{"compound": "Hg2AuBi", "space_group": "F-43m", "method": "DFT (r2SCAN)", "volume [A^3/atom]": 24.1}
{"compound": "ordered LiNb0.5Ta0.5O3", "space_group": "R3", "method": "DFT (PBE)", "volume [A^3/atom]": 11.5}
{"compound": "Lu2ScNb", "space_group": "Pmm2", "method": "PET-OMat-S (machine-learned potential)", "volume [A^3/atom]": 24.5}
{"compound": "WMo2N3", "space_group": "C2/m", "method": "DFT (PBEsol)", "volume [A^3/atom]": 9.8}
{"compound": "CoNi2Si6", "space_group": "P-3m1", "system": "+0.5% isotropic strain within the (0001) plane", "method": "DFT (PBE)", "volume [A^3/atom]": 13.2}
{"compound": "Fe2CoCu", "space_group": "P2/m", "system": "+1.2% isotropic strain within the (001) plane", "method": "DFT (PBE)", "volume [A^3/atom]": 11.8}
{"compound": "KAg2SbS4", "space_group": "I-42m", "method": "vdW-DF-C09", "remark": "doubtful: it relaxed to a cell whose proportions differ from the given one's by over 8%", "volume [A^3/atom]": 24.6, "measured": "volume = 25.01 Å³/atom (diffraction)"}
{"compound": "cubic ReO3", "system": "at 10 GPa", "method": "optB88-vdW", "volume [A^3/atom]": 12.8, "measured": "ReO3 (Pm-3m) at ambient pressure: volume = 13.02 Å³/atom (diffraction)"}
{"compound": "ordered In0.5Ga0.5N", "space_group": "P3m1", "method": "DFT (PBEsol)", "volume [A^3/atom]": 13.4}
{"compound": "ordered LaTa0.5Nb0.5O4", "space_group": "P2", "system": "uniaxial strain ∥ [001]: +0.5%", "method": "MACE-MPA-0+D3(BJ) (machine-learned potential)", "volume [A^3/atom]": 13.8}
{"compound": "Y2AlN3", "space_group": "P-3m1", "system": "at 8 GPa", "method": "DFT (PBE)", "volume [A^3/atom]": 12.1}
{"compound": "CdZn3S4", "space_group": "P3m1", "method": "Stillinger-Weber (force field)", "volume [A^3/atom]": 21.0}
{"compound": "GeBi4Te7", "space_group": "P-3m1", "system": "at 4 GPa", "method": "rVV10", "volume [A^3/atom]": 31.9}
{"compound": "PdCoOS", "space_group": "R3m", "system": "-2% isotropic strain within the (11-20) plane", "method": "DFT (PBEsol)", "volume [A^3/atom]": 12.3}
{"compound": "MgCr2O4", "space_group": "Fd-3m", "method": "DFT (PBEsol)", "remark": "not the ground state", "volume [A^3/atom]": 10.3, "measured": "volume = 10.33 Å³/atom (diffraction)"}
{"compound": "NbV4Ni4P4", "space_group": "I4/m", "method": "DFT (PBE)", "volume [A^3/atom]": 12.3}
{"compound": "ordered Hg0.5Zn0.5Se", "space_group": "P6_3mc", "method": "r2SCAN+SOC", "volume [A^3/atom]": 25.8}
{"compound": "Ga3YN4", "space_group": "Amm2", "method": "DFT (PBEsol)", "volume [A^3/atom]": 12.9}
{"compound": "SbNbO4", "space_group": "Cmmm", "method": "DFT (LDA)", "volume [A^3/atom]": 13.0, "measured": "SbNbO4 (Pna21): volume = 13.47 Å³/atom (diffraction)"}
{"compound": "8H-ZnS", "space_group": "P6_3mc", "method": "DFT (LDA)", "volume [A^3/atom]": 18.4, "measured": "volume = 19.71 Å³/atom (8-layer polytype, diffraction)"}
{"compound": "CdI2-type HfSe2", "system": "at 2 GPa", "method": "vdW-DF-cx", "volume [A^3/atom]": 23.1}
{"compound": "delafossite AgTaN2", "system": "-0.5% isotropic strain within the (11-20) plane", "method": "DFT (PBE)", "volume [A^3/atom]": 13.6}
{"compound": "Pd2Si", "space_group": "P6_3/mmc", "system": "at 10 GPa", "method": "DFT (PBEsol)", "volume [A^3/atom]": 13.2, "measured": "Pd2Si (P-62m) at ambient pressure: volume = 13.94 Å³/atom (diffraction)"}
{"compound": "W2MoSi6", "space_group": "C2/m", "system": "-1% isotropic strain within the (010) plane", "method": "MACE-MPA-0 (machine-learned potential)", "volume [A^3/atom]": 13.3}